Simulation summary

Experimentally, ZnTe0.5Se0.5 (alloy, F-43m) has a band gap of 2.12 eV. When tetragonal ordered ZnTe$_{0.5}$Se$_{0.5}$ (space group P$\bar{4}$m2) is calculated with HSE06@PBE, the calculated VBM–CBM gap is 1.89 eV.
We ran GGA-PBEsol on a (11$\bar{2}$0) slab of rhombohedral ordered AlAs$_{0.8}$Sb$_{0.2}$ (space group R3m) (film thickness 6.1 Å) (remark: doubtful: the gap is so narrow that the bands may be crossed or inverted) and found that its calculated VBM–CBM gap is 0.04 eV.
We ran GGA-PBE on orthorhombic indium gallium arsenide (InGa$_{2}$As$_{3}$) (space group Cmc2$_{1}$) (remark: doubtful: the gap is so narrow that the bands may be crossed or inverted) and found that its calculated VBM–CBM gap is 0.13 eV.
We ran HSE on a (11$\bar{2}$0) slab of trigonal Al$_{2}$NP (space group P3m1) (film thickness 6.9 Å) and found that its calculated VBM–CBM gap is 2.40 eV.
We ran HSE06@PBE on the (11-20) surface of MgCdZn2S4 (space group P3m1) (9.8 Å film) and found that its calculated VBM–CBM gap is 3.36 eV.
When monoclinic Sn$_{3}$S$_{2}$Se$_{4}$ (space group Cm) is calculated with HSE06@PBE (remark: doubtful: the step to a band edge, which was taken from another method's bands, may not hold here), the calculated VBM–CBM gap is 1.18 eV.
When a slab cut parallel to the (100) plane of CsCNS (slab thickness of about 8 Å) is calculated with GGA-PBE, the calculated VBM–CBM gap is 4.02 eV.
When a (11$\bar{2}$0) slab of rhombohedral indium vanadium carbide (InVC$_{2}$) (space group R3m) (film thickness 10.2 Å) is calculated with HSEsol, the calculated VBM–CBM gap is 0.98 eV.
We ran HSE on a sheet of Zr2S3Se and found that its calculated VBM–CBM gap is 1.46 eV.
Measurements on bulk Li2O (Fm-3m) find a band gap of 8.0 eV. When the (111) surface of Li2O (space group Fm-3m) (16.0 Å film) is calculated with GGA-PBEsol, the calculated VBM–CBM gap is 2.99 eV.
When a freestanding sheet of monoclinic ordered GeS$_{0.5}$Se$_{0.25}$Te$_{0.25}$ (space group Cm) (1 monolayer) is calculated with LDA, the calculated VBM–CBM gap is 0.97 eV.
When MoSSe (Janus 1H monolayer, P3m1) is measured, the optical gap is 1.75 eV (monolayer, 77 K, photoluminescence). When a freestanding sheet of trigonal MoSSe (space group P$\bar{3}$m1) (1 monolayer) is calculated with HSE06@PBE, the calculated VBM–CBM gap is 2.26 eV.